First-principles data

formula & symmetry & system & functional & result & experiment \\
\hline
Ba$_{4}$PoTe$_{3}$ & Pm-3m & - & r2SCAN & electron effective mass m* 0.38 mₑ & - \\
SiV$_{5}$ & Cmmm & - & PET-OMAD-S (machine-learned potential) & lowest optical-branch frequency at the BZ center (negative for an imaginary mode) 159.6 cm^-1 & - \\
C$_{7}$PbSi$_{6}$ & R3m & - & TASK & electron effective mass m* 0.37 mₑ & - \\
Na$_{2}$S$_{3}$Si & Cmc2$_{1}$ & - & r²SCAN+D3(BJ)-ATM & lowest optical-branch frequency at the BZ center (negative for an imaginary mode) 72.32 cm^-1; ε$_{∞}$ (isotropic average) 3.546; polarization-averaged long-wavelength refractive index 1.883 & - \\
InSScSe$_{3}$Zn & P1 & - & r²SCANh & theoretical minimum direct band gap 3.204 eV & - \\
Pb$_{3}$Se$_{4}$ & Pbam & - & SevenNet-0 (machine-learned potential) & arithmetic mean of the Voigt and Reuss shear moduli 10.84 GPa; E$_{VRH}$ 26.75 GPa; Poisson's ratio from the Hill-averaged bulk and shear moduli 0.234; longitudinal sound velocity v$_{l}$ (polycrystalline) 2.104 km/s; v$_{t}$ (polycrystal) 1.239 km/s; θ$_{D}$ from elastic constants 129.4 K & - \\
indium phosphate (InPO$_{4}$) & Cmmm & - & SevenNet-l3i5 (machine-learned potential) & bulk elastic modulus 193 GPa & InPO4 (Cmcm): bulk modulus 97 GPa (powder, synchrotron XRD in a diamond anvil cell) \\
GaAl5PAs5 & P3m1 & - & r2SCAN & hole effective mass m$_{h}$* harmonically averaged over directions 0.297 mₑ & - \\
ordered In$_{0.5}$Ga$_{0.5}$As$_{0.5}$P$_{0.5}$ & P-4m2 & - & r²SCAN+D3(BJ)-ATM & mean atomic volume 23.9 Å^3/atom & - \\
strontium hexafluorogermanate (SrGeF$_{6}$) & R-3m & - & HSE06 & lowest optical-branch frequency at the BZ center (negative for an imaginary mode) 17.10 cm^-1 & - \\
ordered In$_{0.8}$Al$_{0.2}$P$_{0.2}$As$_{0.8}$ & Imm2 & ε_[100] = +3%, uniaxial & r2SCAN & theoretical VBM–CBM gap 0.53 eV & - \\
CrIr$_{3}$ & Pm-3m & (110) in-plane biaxial strain of -0.75% & PBEsol & electronic DOS in a window of about ±0.2 eV centered on the Fermi energy 0.704 states/eV per atom; mean Fermi speed 5.674 10⁵ m/s; spin polarisation near the Fermi level 39.94 %; maximum local spin moment 1.599 μ_B; E$_{strain}$ 3.845 meV per atom; mean biaxial stress (tension positive) -6.152 GPa & - \\